orthorhombic Bi2Ba4PN (#38) by DFT-PBE => formation enthalpy -0.65 eV atom⁻¹
monoclinic FeCrB8 (#10), -1.5% uniaxial strain along [100] by DFT-PBEsol => strain-induced change in total energy 2.532 meV per atom, uniaxial tensile stress (negative in compression) -7.553 GPa
rhombohedral ordered Sn0.1Si0.4Ge0.5 (#160), -3% biaxial strain in the (0001) plane, other dimensions held by GFN1-xTB (tight binding) => density of states N(E) averaged over approximately E_F ± 0.2 eV 0.103 states/eV per atom
orthorhombic ordered Ba0.5Sr0.5Al4 (#65), +1.6% uniaxial strain along [100], other dimensions held by DFT-PBE => min. optical phonon freq. at Γ (imag. as negative) 54.98 cm^-1
orthorhombic ordered Hf0.5Ti0.5O2 (#30) by DFT-PBE => directionally averaged hole effective mass (harmonic mean) 1.504 mₑ
rock-salt CrN (Fm-3m) by DFT-PBE (remark: not the ground state; doubtful) => volume per atom 9.1 Å³/atom; vs measured: volume 8.92 Å³/atom (diffraction)
tetragonal Ni6PtMn (#123), at 20 GPa by DFT-PBE => ΔV/V_0 -8.470 %
cubic perovskite calcium hafnate by DFT-r2SCAN => D_calc 6.572 g cm⁻³, a 4.069 Å
3R-MoSSe (#160), +1% biaxial strain in the (0001) plane by GLLB-SC => electron band mass 0.62 mₑ
monoclinic GeHfO4 (#11) by DFT-PBEsol => electron band mass 0.65 mₑ
orthorhombic SnSi11 (#21), -0.8% biaxial strain in the (001) plane by DFT-r2SCAN => density of states N(E) averaged over approximately E_F ± 0.4 eV 0.339 states/eV per atom, mean in-plane stress σ_∥ (positive = tensile) -1.871 GPa
orthorhombic yttrium niobate (#65), at 4.5 GPa by DFT-PBEsol => min. optical phonon freq. at Γ (imag. as negative) -153.9 cm^-1
tetragonal Pb2Sr3Ba3S2 (#115) by revPBE => formation enthalpy -1.11 eV atom⁻¹
rhombohedral Al4GaP4As (#160), at 2 GPa by DFT-r2SCAN => a 3.870 Å, c-axis lattice parameter 47.40 Å, D_calc 3.051 g cm⁻³, mean nearest-neighbour (NN) spacing 2.359 Å, d_min(P–first shell) 2.351 Å, maximum first-shell bond length around phosphorus 2.364 Å
tetragonal barium aluminum tantalate (#123) by DFT-r2SCAN => calculated E_gap 1.22 eV
rhombohedral CoFe2 (#155), -2.25% biaxial strain in the (0001) plane by DFT-PBEsol => a 4.104 Å, c-axis lattice parameter 11.70 Å, D_calc 9.963 g cm⁻³, mean nearest-neighbour (NN) spacing 2.367 Å, d_min(Fe–first shell) 2.364 Å, maximum first-shell bond length around iron 2.383 Å
half-Heusler BiNiY, +1.5% biaxial strain in the (001) plane by revPBE => min. optical phonon freq. at Γ (imag. as negative) 136.2 cm^-1
orthorhombic scandium niobate (#65), +2.4% shear strain between [100] and [001] by DFT-r2SCAN => directionally averaged hole effective mass (harmonic mean) 2.055 mₑ, strain-induced change in total energy 2.810 meV per atom, shear stress τ 3.142 GPa
hexagonal sodium telluride (#194) by PBE+D4 => elastic tensor component C33 28.44 GPa, elastic tensor component C44 11.75 GPa
tetragonal ordered Cd0.5Zn0.5S (#115) by GW (G₀W₀@PBEsol) (remark: doubtful: differences from other cells or methods may come from unequal k-meshes, smearings or other settings) => calculated smallest direct gap 2.345 eV
rhombohedral Al3TiO6 (#146), +0.75% biaxial strain in the (0001) plane by rev-vdW-DF2 => magnetization M 0.10 μ_B/atom
tetragonal TaAlPb2O6 (#123), -1% biaxial strain in the (001) plane by DFT-PBE => min. optical phonon freq. at Γ (imag. as negative) 34.06 cm^-1, mean clamped-ion dielectric constant 6.575, n_avg (long-wavelength limit, mean over directions) 2.564
tetragonal ZrAl2CaO6 (#123) by MACE-MPA-0 (machine-learned potential) => bulk modulus B_0 189 GPa
orthorhombic Co5Re3 (#25), +1.2% biaxial strain in the (010) plane by DFT-PBEsol => volume per atom 12.2 Å³/atom
monoclinic Pb2SO5 (#12), +1% biaxial strain in the (001) plane by DFT-r2SCAN => strain-induced change in total energy 0.646 meV per atom, mean in-plane stress σ_∥ (positive = tensile) 0.930 GPa
trigonal Mg2PI (#156) by PET-MAD-S 1.6 (machine-learned potential) (remark: without LO-TO splitting) => maximum zone-center phonon frequency (no LO-TO splitting) 318 cm^-1
hexagonal ReMo3S8 (#187), +2.4% biaxial strain in the (0001) plane by PBE+D3(BJ) => strain-induced change in total energy 12.06 meV per atom, mean in-plane stress σ_∥ (positive = tensile) 4.426 GPa
orthorhombic Ga5P2As2Sb (#44) by WC (remark: doubtful: it includes the strain energy of another functional's geometry) => formation enthalpy -0.27 eV atom⁻¹
rhombohedral sodium hexafluorophosphate (#148), on the lattice of NaAsF6 by DFT-PBEsol (remark: without LO-TO splitting) => maximum zone-center phonon frequency (no LO-TO splitting) 804 cm^-1
orthorhombic In3Au2Pd (#65) by DFT-r2SCAN => maximum first-shell bond length around indium 3.261 Å
rhombohedral Zn3Mg4O7 (#166), R-3m order with 43% unlike pairs by rSCAN (remark: doubtful: it includes the strain energy of another functional's geometry) => E − E(R3m ordering) -0.880 meV per atom
cubic CdNi4Ce (#216), +1.5% uniaxial strain along [001], other dimensions held by DFT-PBE (remark: without LO-TO splitting) => maximum zone-center phonon frequency (no LO-TO splitting) 272 cm^-1